Task: estimate the PET-MAD-S 1.6 (machine-learned potential) result for TiNbWAl5 in P4/mmm, No. 123.
Answer: bulk modulus 128 GPa

Q: What does LDA give for Cs2RbI3 in P-3m1, No. 164?
A: The bulk modulus is 17 GPa.

Q: What does GGA-PBEsol give for TiMoCo6 in P-6m2?
A: The bulk modulus is 269 GPa.

Task: estimate the PET-OMAD-S (machine-learned potential) result for Heusler HfPd2Al in Fm-3m (at 4 GPa).
Answer: bulk modulus 176 GPa

Task: estimate the PET-OMAD-S (machine-learned potential) result for Al3Pt in Pm-3n, No. 223.
Answer: bulk modulus 125 GPa

Q: What does GGA-PBEsol give for NiAs-type ScTe?
A: The bulk modulus is 71 GPa.

Task: estimate the GGA-PBEsol result for rocksalt ZrC.
Answer: bulk modulus 237 GPa
Experimentally, it has a bulk modulus of 226 GPa (initial value from lattice parameter compression, shock-based marker pressure scale, high-pressure X-ray diffraction).

Q: What does GGA-PBEsol give for rocksalt MgS?
A: The bulk modulus is 79 GPa.
In experiments on MgS (Fm-3m), the bulk modulus is 78.9 GPa.

Q: What does PET-OMAD-S (machine-learned potential) give for Ga4As3N in P-43m?
A: The bulk modulus is 82 GPa.

Q: What does GGA-PBEsol give for c-BN (+2% biaxial strain in the (001) plane)?
A: The bulk modulus is 345 GPa.
Measurements on unstrained BN (cubic, F-43m) find a bulk modulus of 369 GPa.

Task: estimate the GGA-PBEsol result for HgZnSSe in P3m1, No. 156.
Answer: bulk modulus 59 GPa

Task: estimate the GGA-PBEsol result for B2 ZrRu.
Answer: bulk modulus 200 GPa

Q: What does GGA-PBEsol give for NbP2 in C2/m, No. 12?
A: The bulk modulus is 167 GPa.

Q: What does GGA-PBEsol give for B1 CaS (at 4 GPa)?
A: The bulk modulus is 78 GPa.
In the lab, CaS (Fm-3m) at ambient pressure shows a bulk modulus of 64 GPa.

Task: estimate the GGA-PBEsol result for rocksalt ScN.
Answer: bulk modulus 214 GPa
In the lab, it shows a bulk modulus of 221 GPa (powder, synchrotron XRD in a diamond anvil cell to 53.9 GPa).

Task: estimate the GGA-PBEsol result for fcc Al.
Answer: bulk modulus 82 GPa
As measured, it has a bulk modulus of 75 GPa (adiabatic).

Task: estimate the GGA-PBE result for Cu4BrCl3 in P-43m, No. 215.
Answer: bulk modulus 47 GPa

Q: What does GGA-PBEsol give for ZnTe in F-43m, No. 216?
A: The bulk modulus is 51 GPa.
Experiment gives ZnTe (F-43m) a bulk modulus of 50.9 GPa.

Q: What does PET-OMAD-S (machine-learned potential) give for hexagonal La2O3 in P-3m1 (remark: doubtful: it relaxed to a cell whose proportions differ from the given one's by over 8%)?
A: The bulk modulus is 148 GPa.
Measurements on it find a bulk modulus of 102 GPa (powder, high-pressure X-ray diffraction).

Q: What does GGA-PBEsol give for WMoSi4 in Cmmm, No. 65?
A: The bulk modulus is 226 GPa.

Q: What does PET-OMat-S (machine-learned potential) give for AgCuTi in P3m1, No. 156?
A: The bulk modulus is 104 GPa.

Q: What does MACE-MPA-0 (machine-learned potential) give for TiSiC2 in R3m?
A: The bulk modulus is 158 GPa.

Task: estimate the PET-OMat-S (machine-learned potential) result for NaLi7Se4 in P-43m, No. 215.
Answer: bulk modulus 32 GPa

Q: What does GGA-PBEsol give for Rb3AgBr4 in Pm-3m, No. 221?
A: The bulk modulus is 18 GPa.

Task: estimate the PET-OMAD-S (machine-learned potential) result for Hf3TiC4 in Pm-3m, No. 221.
Answer: bulk modulus 235 GPa

Q: What does GGA-PBEsol give for hexagonal diamond Sn in P63/mmc?
A: The bulk modulus is 43 GPa.
Measurements on Sn (I41/amd) find a bulk modulus of 58.2 GPa (cast).

Task: estimate the GGA-PBEsol result for ZnSiN2 in R-3m (-1.6% biaxial strain in the (0001) plane).
Answer: bulk modulus 282 GPa

Q: What does PET-OMAD-S (machine-learned potential) give for Co2ZrSi2 in I4/mmm (at 10 GPa)?
A: The bulk modulus is 228 GPa.

Task: estimate the GGA-PBEsol result for cubic BAs (at 6 GPa).
Answer: bulk modulus 165 GPa
Experiment gives BAs (cubic, F-43m) at ambient pressure a bulk modulus of 148 GPa.

Task: estimate the PET-OMAD-S (machine-learned potential) result for AlB2-type NbB2.
Answer: bulk modulus 253 GPa

Task: estimate the PET-OMAD-S (machine-learned potential) result for NbTa2 in P-3m1, No. 164.
Answer: bulk modulus 167 GPa

Task: estimate the CHGNet 0.3.0 (machine-learned potential) result for ScAu2 in I4/mmm, No. 139.
Answer: bulk modulus 91 GPa